Computed values

In experiments on unstrained InTe (Fm-3m), the electron–phonon coupling constant is 0.78 (polycrystal, by McMillan's formula, McMillan equation from Tc and calorimetric Debye temperature). With r2SCAN, we obtain for NaCl-type InTe ((111) in-plane biaxial strain of -1%) an e-ph resistivity at 300 K (I ∥ ab) of 23.84 μΩ·cm, a c-axis electron-phonon resistivity at 300 K of 22.94 μΩ·cm, an electron-phonon interaction constant lambda of 0.774 and an electron MFP at 300 K of 5.475 nm.
In the lab, AlTi (phase not stated) shows a resistivity of 48.5 μΩ cm (fused sample). Calculations on γ-AlTi with r2SCAN yield an e-ph resistivity at 300 K (I ∥ ab) of 14.53 μΩ·cm, a c-axis electron-phonon resistivity at 300 K of 26.59 μΩ·cm, an electron-phonon interaction constant lambda of 0.384 and an electron MFP at 300 K of 6.106 nm.
Calculations on hexagonal AlTi2B (No. 194) (at the lattice parameters of Ti2AlC) with PBEsol yield an e-ph resistivity at 300 K (I ∥ ab) of 26.22 μΩ·cm, a c-axis electron-phonon resistivity at 300 K of 85.69 μΩ·cm, an electron-phonon interaction constant lambda of 0.567 and an electron MFP at 300 K of 3.330 nm.
When unstrained Ag (Fm-3m) is measured, the resistivity is 1.59 μΩ cm (DC) and the electron–phonon coupling constant is 0.1 (empirical, from tunnelling, Tc and specific heat). When unstrained Ag (cubic, Fm-3m) is measured, the resistivity is 1.59 μΩ cm (293 K). Calculations on fcc Ag (under biaxial strain of +1.5% in the (001) plane, other dimensions fixed) with r2SCAN yield an e-ph resistivity at 300 K (I ∥ ab) of 2.049 μΩ·cm, a c-axis electron-phonon resistivity at 300 K of 2.039 μΩ·cm, an electron-phonon interaction constant lambda of 0.159 and an electron MFP at 300 K of 43.53 nm.
Calculations on trigonal Nb2Ti (No. 164) (at the lattice parameters of TiW2) with PBEsol yield an e-ph resistivity at 300 K (I ∥ ab) of 49.34 μΩ·cm, a c-axis electron-phonon resistivity at 300 K of 29.42 μΩ·cm, an electron-phonon interaction constant lambda of 1.130 and an electron MFP at 300 K of 2.008 nm.
When Zn (P63/mmc) is measured, the resistivity is 5.9 μΩ cm (hexagonal, single crystal, in the basal plane, 298 K), the resistivity is 6.13 μΩ cm (hexagonal, single crystal, along c, 293 K) and the electron–phonon coupling constant is 0.37. Calculations on hcp Zn (P63/mmc) with r2SCAN yield an e-ph resistivity at 300 K (I ∥ ab) of 5.862 μΩ·cm, a c-axis electron-phonon resistivity at 300 K of 7.064 μΩ·cm, an electron-phonon interaction constant lambda of 0.453 and an electron MFP at 300 K of 16.22 nm.
Measurements on unstrained Ir (Fm-3m) find a resistivity of 4.93 μΩ cm (near 273 K (temperature printed as 237 K)) and an electron–phonon coupling constant of 0.33 (by McMillan's formula, from Tc and Debye temperature with mu* = 0.13). Measurements on unstrained Ir (fcc, Fm-3m) find a resistivity of 4.7 μΩ cm (298 K). With PBEsol, we obtain for fcc Ir (No. 225) ((001) in-plane biaxial strain of +1.5%) an e-ph resistivity at 300 K (I ∥ ab) of 4.786 μΩ·cm, a c-axis electron-phonon resistivity at 300 K of 4.980 μΩ·cm, an electron-phonon interaction constant lambda of 0.427 and an electron MFP at 300 K of 8.240 nm.
Experiment gives unstrained ScS (Fm-3m) a resistivity of 20 μΩ cm (300 K). Experiment gives unstrained ScS (rocksalt, Fm-3m) an electron–phonon coupling constant of 0.61 (ceramic, by McMillan's formula, specific heat with McMillan formula). With PBEsol, we obtain for B1 ScS (uniaxial [001] strain of +2.4%) (remark: doubtful) an e-ph resistivity at 300 K (I ∥ ab) of 32.79 μΩ·cm, a c-axis electron-phonon resistivity at 300 K of 47.81 μΩ·cm, an electron-phonon interaction constant lambda of 1.027 and an electron MFP at 300 K of 2.489 nm.
Experiment gives MoC (hexagonal) a resistivity of 50 μΩ cm. Experiment gives MoC (phase not stated) an electron–phonon coupling constant of 0.67. With r2SCAN, we obtain for WC-type MoC an e-ph resistivity at 300 K (I ∥ ab) of 7.824 μΩ·cm, a c-axis electron-phonon resistivity at 300 K of 9.989 μΩ·cm, an electron-phonon interaction constant lambda of 0.182 and an electron MFP at 300 K of 22.67 nm.
Measurements on unstrained Cu (Fm-3m) find a resistivity of 1.724 μΩ cm (293 K, drawn), a resistivity of 1.67 μΩ cm (293 K, bulk) and an electron–phonon coupling constant of 0.13 (average over Fermi surface). Calculations on Cu (Fm-3m) (-0.8% biaxial strain in the (001) plane) with PBEsol yield an e-ph resistivity at 300 K (I ∥ ab) of 1.650 μΩ·cm, a c-axis electron-phonon resistivity at 300 K of 1.645 μΩ·cm, an electron-phonon interaction constant lambda of 0.117 and an electron MFP at 300 K of 40.77 nm.
With PBEsol, we obtain for tetragonal Cu2AgRh (No. 123) (remark: doubtful: the k-mesh, or the interpolation on it, may be too coarse) an e-ph resistivity at 300 K (I ∥ ab) of 8.541 μΩ·cm, a c-axis electron-phonon resistivity at 300 K of 11.13 μΩ·cm, an electron-phonon interaction constant lambda of 0.325 and an electron MFP at 300 K of 9.532 nm.
Calculations on tetragonal NiYBC (No. 129) with PBEsol yield an e-ph resistivity at 300 K (I ∥ ab) of 15.49 μΩ·cm, a c-axis electron-phonon resistivity at 300 K of 16.36 μΩ·cm, an electron-phonon interaction constant lambda of 0.188 and an electron MFP at 300 K of 16.80 nm.
Calculations on TiTaC2 (I41/amd) with PBEsol yield an e-ph resistivity at 300 K (I ∥ ab) of 13.66 μΩ·cm, a c-axis electron-phonon resistivity at 300 K of 18.12 μΩ·cm, an electron-phonon interaction constant lambda of 0.486 and an electron MFP at 300 K of 7.062 nm.
Experimentally, unstrained LaS (NaCl type, Fm-3m) has a resistivity of 30 μΩ cm. Experimentally, unstrained LaS (cubic, Fm-3m) has a resistivity of 25 μΩ cm. Calculations on rock salt LaS ((001) in-plane biaxial strain of +2%) with r2SCAN yield an e-ph resistivity at 300 K (I ∥ ab) of 21.67 μΩ·cm, a c-axis electron-phonon resistivity at 300 K of 18.13 μΩ·cm, an electron-phonon interaction constant lambda of 0.464 and an electron MFP at 300 K of 5.988 nm.
Experimentally, CuAl (C2/m) has a resistivity of 11.4 μΩ cm and a resistivity of 8.7 μΩ cm (295 K). With PBEsol, we obtain for hexagonal CuAl (No. 187) an e-ph resistivity at 300 K (I ∥ ab) of 7.951 μΩ·cm, a c-axis electron-phonon resistivity at 300 K of 7.064 μΩ·cm, an electron-phonon interaction constant lambda of 0.246 and an electron MFP at 300 K of 19.00 nm.
Experimentally, unstrained Be (P63/mmc) has a resistivity of 3.21 μΩ cm (in the basal plane, 293 K, critical evaluation of published data) and an electron–phonon coupling constant of 0.24 (crystalline state). Calculations on hexagonal Be (No. 194) (uniaxial [0001] strain of +1.2%) with PBEsol (remark: doubtful) yield an e-ph resistivity at 300 K (I ∥ ab) of 3.271 μΩ·cm and an electron-phonon interaction constant lambda of 0.161.
Calculations on tetragonal Al3Cu (No. 123) with PBEsol yield an e-ph resistivity at 300 K (I ∥ ab) of 3.579 μΩ·cm, a c-axis electron-phonon resistivity at 300 K of 5.234 μΩ·cm, an electron-phonon interaction constant lambda of 0.331 and an electron MFP at 300 K of 19.30 nm.
Experiment gives unstrained CoAl (Pm-3m) a resistivity of 16.6 μΩ cm. With PBEsol, we obtain for B2 CoAl (Pm-3m) (-1.5% biaxial strain in the (001) plane, other dimensions held) an e-ph resistivity at 300 K (I ∥ ab) of 3.609 μΩ·cm, a c-axis electron-phonon resistivity at 300 K of 3.450 μΩ·cm, an electron-phonon interaction constant lambda of 0.062 and an electron MFP at 300 K of 67.57 nm.
Calculations on InBNSb (R3m) with PBEsol (remark: doubtful) yield an e-ph resistivity at 300 K (I ∥ ab) of 34.06 μΩ·cm, a c-axis electron-phonon resistivity at 300 K of 64.76 μΩ·cm, an electron-phonon interaction constant lambda of 0.280 and an electron MFP at 300 K of 15.11 nm.
Calculations on TiMoN2 (P-6m2) with PBEsol (remark: doubtful) yield an e-ph resistivity at 300 K (I ∥ ab) of 32.72 μΩ·cm, a c-axis electron-phonon resistivity at 300 K of 110.4 μΩ·cm, an electron-phonon interaction constant lambda of 0.197 and an electron MFP at 300 K of 6.592 nm.
In the lab, unstrained Mo (Im-3m) shows an electron–phonon coupling constant of 0.41 (by McMillan's formula, inverted McMillan formula from Tc and the Debye temperature). In the lab, unstrained Mo (bcc, Im-3m) shows a resistivity of 5.2 μΩ cm (273 K) and a resistivity of 5 μΩ cm (298 K). Calculations on bcc Mo (under biaxial strain of +1.6% in the (001) plane, other dimensions fixed) with r2SCAN yield an e-ph resistivity at 300 K (I ∥ ab) of 6.226 μΩ·cm, a c-axis electron-phonon resistivity at 300 K of 6.145 μΩ·cm, an electron-phonon interaction constant lambda of 0.442 and an electron MFP at 300 K of 12.17 nm.
Calculations on TaWGe4 (P4/mmm) (on the lattice of TaWSi4) with PBEsol yield an e-ph resistivity at 300 K (I ∥ ab) of 9.514 μΩ·cm, a c-axis electron-phonon resistivity at 300 K of 26.53 μΩ·cm, an electron-phonon interaction constant lambda of 0.170 and an electron MFP at 300 K of 16.61 nm.
In experiments on TaAl3 (I4/mmm), the resistivity is 141.9 μΩ cm. Calculations on TaAl3 (P4/mmm) with PBEsol yield an e-ph resistivity at 300 K (I ∥ ab) of 11.11 μΩ·cm, a c-axis electron-phonon resistivity at 300 K of 19.17 μΩ·cm, an electron-phonon interaction constant lambda of 0.391 and an electron MFP at 300 K of 9.530 nm.
Calculations on hexagonal MoP (No. 187) with r2SCAN yield an e-ph resistivity at 300 K (I ∥ ab) of 12.52 μΩ·cm, a c-axis electron-phonon resistivity at 300 K of 9.099 μΩ·cm, an electron-phonon interaction constant lambda of 0.278 and an electron MFP at 300 K of 10.66 nm.
Calculations on L11 CuPt (No. 166) with r2SCAN yield an e-ph resistivity at 300 K (I ∥ ab) of 2.849 μΩ·cm, a c-axis electron-phonon resistivity at 300 K of 5.014 μΩ·cm, an electron-phonon interaction constant lambda of 0.156 and an electron MFP at 300 K of 28.01 nm.
With PBEsol, we obtain for GaTa2C MAX phase (No. 194) an e-ph resistivity at 300 K (I ∥ ab) of 13.93 μΩ·cm, a c-axis electron-phonon resistivity at 300 K of 43.01 μΩ·cm, an electron-phonon interaction constant lambda of 0.394 and an electron MFP at 300 K of 7.814 nm.
As measured, Ni3N (hexagonal, P6322) has a resistivity of 75 μΩ cm. With PBEsol, we obtain for hexagonal Ni3N (No. 182) an e-ph resistivity at 300 K (I ∥ ab) of 40.24 μΩ·cm, a c-axis electron-phonon resistivity at 300 K of 15.43 μΩ·cm, an electron-phonon interaction constant lambda of 0.246 and an electron MFP at 300 K of 6.408 nm.
Experiment gives unstrained TiC (NaCl type, Fm-3m) a resistivity of 52 μΩ cm (298 K) and a resistivity of 59.5 μΩ cm. With r2SCAN, we obtain for cubic TiC ((001) in-plane biaxial strain of -0.8%) an e-ph resistivity at 300 K (I ∥ ab) of 10.96 μΩ·cm, a c-axis electron-phonon resistivity at 300 K of 11.61 μΩ·cm, an electron-phonon interaction constant lambda of 0.200 and an electron MFP at 300 K of 24.32 nm.
Measurements on Y (P63/mmc) find a resistivity of 72 μΩ cm (α, hcp, in the basal plane, 298 K), a resistivity of 35 μΩ cm (α, hcp, along c, 298 K) and an electron–phonon coupling constant of 0.3 (α). Calculations on hcp Y with r2SCAN yield an e-ph resistivity at 300 K (I ∥ ab) of 89.84 μΩ·cm, a c-axis electron-phonon resistivity at 300 K of 36.60 μΩ·cm, an electron-phonon interaction constant lambda of 0.713 and an electron MFP at 300 K of 1.980 nm.
Calculations on hexagonal ordered Nb0.75Ta0.25N (No. 187) (at the lattice parameters of Nb3VN4) with PBEsol yield an e-ph resistivity at 300 K (I ∥ ab) of 13.59 μΩ·cm, a c-axis electron-phonon resistivity at 300 K of 11.45 μΩ·cm, an electron-phonon interaction constant lambda of 0.182 and an electron MFP at 300 K of 17.19 nm.
Measurements on unstrained Al2Cu (I4/mcm) find a resistivity of 6 μΩ cm. Measurements on unstrained Al2Cu (body-centered tetragonal, I4/mcm) find a resistivity of 8 μΩ cm. With PBEsol, we obtain for trigonal Al2Cu (No. 164) (at the lattice parameters of NiAl2) an e-ph resistivity at 300 K (I ∥ ab) of 3.699 μΩ·cm, a c-axis electron-phonon resistivity at 300 K of 7.035 μΩ·cm, an electron-phonon interaction constant lambda of 0.236 and an electron MFP at 300 K of 23.92 nm.
With r2SCAN, we obtain for hexagonal AgLi (No. 187) an e-ph resistivity at 300 K (I ∥ ab) of 5.749 μΩ·cm, a c-axis electron-phonon resistivity at 300 K of 7.829 μΩ·cm, an electron-phonon interaction constant lambda of 0.324 and an electron MFP at 300 K of 15.55 nm.